Computed values

HSEsol predicts that a 2D slab of NiSBr has a calculated energy band gap of 0.00 eV.
GLLB-SC gives a sheet of BiSb3S6 a calculated energy band gap of 1.77 eV.
HSE06@PBE gives cubic BaF₂ (space group #225) a calculated energy band gap of 8.89 eV. Experiment gives BaF2 (Fm-3m) a band gap of 10.5 eV.
GW (G0W0 from PBE) gives Ga₂AlAs₃ (space group #44) a calculated energy band gap of 1.80 eV.
r²SCAN gives monoclinic BaBiO₃ (space group #12) (+1.2% equibiaxial strain in (010)) a calculated energy band gap of 0.22 eV.
PBE gives Fe7Co6Ni (space group P2/m) a calculated energy band gap of 0.00 eV.
HSE06@PBE predicts that InGaAlP3 (space group Imm2) (+3% biaxial strain in the (001) plane, other dimensions held) has a calculated energy band gap of 1.96 eV.
PBEsol gives fluorite-type LuH2 (space group Fm-3m) (+0.5% biaxial strain in the (111) plane) a calculated energy band gap of 0.00 eV. When unstrained LuH2 (Fm-3m) is measured, the band gap is 0 eV (a metal, no gap).